{"compound": "Hf2MoSiC4", "space_group": "P3m1, trigonal", "method": "PBEsol", "volume per atom [Å3/atom]": 13.4}
{"compound": "Mn2PtNi9", "space_group": "P-3m1, trigonal", "method": "HSE12", "volume per atom [Å3/atom]": 12.3}
{"compound": "NaLiTe", "space_group": "F-43m, cubic", "measured": "NaLiTe (Pnma): volume 25.07 Å³/atom (diffraction)", "method": "PBEsol", "volume per atom [Å3/atom]": 27.4}
{"compound": "TiRe3S5Te3", "space_group": "P3m1", "method": "LDA", "volume per atom [Å3/atom]": 19.2}
{"compound": "beta-cuprous mercuric iodide", "space_group": "I-42m, tetragonal", "system": "+3% [001] uniaxial strain", "measured": "unstrained Cu2HgI4 (I-42m): volume 32.45 Å³/atom (diffraction)", "method": "r2SCAN", "volume per atom [Å3/atom]": 33.8}
{"compound": "calcium monoaluminate", "space_group": "P21/m, monoclinic", "measured": "CaAl2O4 (P21/c): volume 12.76 Å³/atom (diffraction)", "method": "HSE06", "volume per atom [Å3/atom]": 10.3}
{"compound": "CuAg", "space_group": "I41/amd", "method": "PBEsol+D3(BJ)", "volume per atom [Å3/atom]": 13.5}
{"compound": "AgTeF6", "space_group": "Fm-3m, cubic", "system": "ε_biax = +0.8% in the (111) plane", "method": "HISS", "volume per atom [Å3/atom]": 20.8}
{"compound": "Zn6S3Se2Te", "space_group": "P3m1", "method": "r2SCAN", "volume per atom [Å3/atom]": 22.1}
{"compound": "MgLaCuZn", "space_group": "Imm2", "method": "PET-OMat-S (machine-learned potential)", "volume per atom [Å3/atom]": 21.3}
{"compound": "Li2O", "space_group": "Fm-3m", "measured": "volume 8.22 Å³/atom (diffraction)", "method": "LDA", "volume per atom [Å3/atom]": 7.8}
{"compound": "CsLiI2", "space_group": "P4/nmm, tetragonal", "system": "-3% [001] uniaxial strain", "method": "PET-OMat-S (machine-learned potential)", "volume per atom [Å3/atom]": 42.3}